Calculated properties

Crystal	Space group	System	Method	Average volume per atom [Å³/atom]	experimental value
Zr3HfO8	I-42m	uniaxial strain ∥ [110]: -1%	PET-MAD-S 1.6 (machine-learned potential)	11	-
PdSr2O3	Immm	uniaxial strain ∥ [001]: -1%	DFT-PBEsol	15	unstrained PdSr2O3 (Immm): volume = 15.10 Å³/atom (diffraction)